DFT results

MgV4O8 [F-43m, #216]; MACE-MPA-0 (machine-learned potential); cell volume per atom: 12.0 Å³ per atom
LiBeAs [P63/mmc]; DFT (PBE); cell volume per atom: 15.7 Å³ per atom; vs lab value: LiBeAs (P4/nmm): volume = 14.57 Å³/atom (diffraction)
ZnS [P3m1, #156]; DFT (PBE); cell volume per atom: 20.2 Å³ per atom; vs lab value: ZnS (P63mc): volume = 19.81 Å³/atom (diffraction)
alpha-MnS [Fm-3m]; DFT (r2SCAN) (remark: not the ground state); cell volume per atom: 17.8 Å³ per atom; vs lab value: volume = 17.82 Å³/atom (diffraction)